DFT results

In the lab, unstrained ZnS (F-43m) shows a band gap of 3.7 eV (295 K, optical transmission). Within GGA-PBE, 10H-zinc sulfide (+0.8% biaxial strain in the (0001) plane) is found to have a calculated smallest direct gap of 1.952 eV.
Within SCAN, sodium hydride (No. 225) (+1% biaxial strain in the (001) plane, other dimensions held) is found to have an elastic strain energy of 0.336 meV per atom and an average of the two in-plane principal stresses (tension taken as positive) of 0.592 GPa.
Within LDA, anatase-type ZrO2 (I41/amd) (-3% biaxial strain in the (110) plane, other dimensions held) is found to have a conduction-band effective mass of 0.53 m_e.
Within PBEsol+D3(BJ)-ATM, Al1 Ga1 In2 O6 (No. 187) is found to have a calculated smallest direct gap of 2.223 eV.
When BaZrO3 (Pm-3m) is measured, the formation enthalpy is -423.2 kcal/mol (298 K). Within MACE-MPA-0 (machine-learned potential), barium zirconate (No. 194) is found to have a formation energy of -3.03 eV atom⁻¹.
Within r2SCAN+rVV10, Ca1 Mn1 Sb2 (No. 139) (at 8 GPa) is found to have a net magnetic moment μ of 0.00 μB per atom.
Hf2 O8 Sn1 Zr1 (No. 25) was studied in GGA-PBEsol, where its D_calc equals 8.623 g cm⁻³, its mean nearest-neighbor separation equals 2.051 Å, its lattice constant a equals 3.568 Å, its unit-cell parameter b equals 3.574 Å, its cell length c equals 10.49 Å and its average nearest-neighbor distance at the 4-coordinate Sn site equals 2.056 Å.
Cd1 S6 Zn5 (No. 8) was studied in GGA-PBE, where its distance from sulfur to the closest atom in its first coordination shell equals 2.331 Å and its d_max from S to its first coordination shell equals 2.540 Å.
Within GGA-PBEsol, C1 Mo1 N1 Nb1 (No. 156) (+1.5% uniaxial strain along [0001]) is found to have a V/N of 10.3 Å³ per atom.
Within GGA-PBEsol, Hf1 O6 Pb2 Ti1 (No. 123) (remark: doubtful) is found to have a conduction-band effective mass of 0.75 m_e.
Within GGA-PBE, wurtzite aluminum phosphide (+1% uniaxial strain along [11-20]) is found to have an elastic strain energy of 0.775 meV per atom and a uniaxial tensile stress (negative in compression) of 1.219 GPa.
Within GGA-PBE, CoMnP (P-62m) (started as P-62m) (remark: doubtful: it includes the strain energy of another functional's geometry) is found to have a formation energy of -0.58 eV atom⁻¹.
Within GGA-PBEsol, MnNiAlSn (F-43m) is found to have an electronic DOS in a window of about ±0.2 eV centered on the Fermi energy of 0.686 states/eV per atom, an average band velocity magnitude at EF of 2.995 10⁵ m/s, a spin polarization P close to the Fermi level of -57.82 % and a largest local magnetic moment (spin contribution) of 3.337 μB.
Within GGA-PBE, δ-AuSn (remark: without LO-TO splitting) is found to have a highest optical phonon frequency at Γ of 145 1/cm.
Cs2MoNaF6 (Fm-3m) (+2.4% biaxial strain in the (111) plane) was studied in GGA-PBE (remark: without LO-TO splitting), where its highest optical phonon frequency at Γ equals 471 1/cm.
A sheet of VCrCl6 (+1.5% biaxial strain in its plane) was studied in CHGNet 0.3.0 (machine-learned potential), where its elastic strain energy equals 1.340 meV per atom and its average in-plane stress (tensile positive) equals 0.362 N/m.
Hf2 Nb1 O8 V1 (No. 35) (-2% uniaxial strain along [100]) was studied in GGA-PBEsol, where its d_max from O to its first coordination shell equals 2.123 Å and its mean ε_trans equals 0.334 %.
Within rev-vdW-DF2, C3 Ge2 (No. 166) is found to have an electronic DOS in a window of about ±0.2 eV centered on the Fermi energy of 0.160 states/eV per atom.
Within GW (G₀W₀@PBE), Ag1 Cs1 F2 (No. 123) is found to have a calculated smallest direct gap of 3.877 eV.
CuZnGaSb2 (Pmmm) was studied in GGA-PBEsol (remark: doubtful), where its N(EF) equals 0.450 states/eV per atom.
Within LDA (VWN), Lu1 Y1 (No. 187) is found to have an electronic DOS in a window of about ±0.2 eV centered on the Fermi energy of 1.783 states/eV per atom and an average band velocity magnitude at EF of 2.832 10⁵ m/s.
As4 Cs1 Nd1 Ni4 (No. 12) was studied in MACE-MPA-0 (machine-learned potential), where its Voigt–Reuss–Hill shear modulus equals 20.17 GPa, its Young's modulus E in the Hill approximation equals 54.03 GPa, its isotropic Poisson ratio (VRH) equals 0.339, its polycrystalline P-wave velocity equals 3.486 km/s, its vt (polycrystal) equals 1.718 km/s and its Debye temperature from elastic wave velocities equals 212.6 K.
As1 In3 P2 (No. 44) was studied in GW (G₀W₀@PBE), where its calculated bandgap energy equals 0.82 eV.
Within r²SCAN, CaMg2AsBi (P3m1) is found to have a formation energy of -0.88 eV atom⁻¹.
Within GW (G₀W₀@LDA), antifluorite potassium telluride is found to have a calculated bandgap energy of 3.54 eV.
Within PBE+D3(BJ), indium monotelluride (No. 194) (on the lattice of InSe) (remark: doubtful) is found to have a Voigt–Reuss–Hill shear modulus of 19.87 GPa, a Young's modulus E in the Hill approximation of 53.69 GPa, an elastic tensor component C11 of 81.50 GPa, an elastic tensor component C12 of 43.62 GPa, an elastic tensor component C13 of 43.47 GPa and an elastic tensor component C33 of 125.8 GPa.
TiPtSi2 (Pmn21) (-3% biaxial strain in the (100) plane) was studied in GGA-PBE, where its lattice constant a equals 4.186 Å, its unit-cell parameter b equals 5.487 Å, its cell length c equals 4.957 Å, its D_calc equals 8.725 g cm⁻³, its mean nearest-neighbor separation equals 2.511 Å and its distance from titanium to the closest atom in its first coordination shell equals 2.538 Å.
Experimentally, CaMgC2O6 (R-3) has a = 4.804, c = 16.006 Å (dolomite, single crystal, natural, Ca1.001Mg0.986Fe0.010Mn0.002) and a density of 2.87 g/cm³ (dolomite, from specific gravity). Within r²SCAN, dolomite CaMgC2O6 (No. 148) is found to have a lattice constant a of 4.817 Å, a cell length c of 15.90 Å, a D_calc of 2.875 g cm⁻³ and a mean nearest-neighbor separation of 1.478 Å.
Within r²SCAN, Rh2S3 (R-3c) (at 3 GPa) (remark: without LO-TO splitting) is found to have a highest optical phonon frequency at Γ of 434 1/cm.
Within GGA-PBEsol, MgH2 (Fm-3m) is found to have an electronic DOS in a window of about ±0.2 eV centered on the Fermi energy of 0.085 states/eV per atom and an energy relative to the rutile phase of 90.04 meV per atom.
NaLi7O4 (P-43m) was studied in GW (G₀W₀@PBEsol), where its calculated bandgap energy equals 6.73 eV.
Within GGA-PBEsol, Mg2Cu (P6222) (+1% uniaxial strain along [1-100]) is found to have an electronic DOS in a window of about ±0.4 eV centered on the Fermi energy of 0.329 states/eV per atom, an elastic strain energy of 0.328 meV per atom and a uniaxial tensile stress (negative in compression) of 0.705 GPa.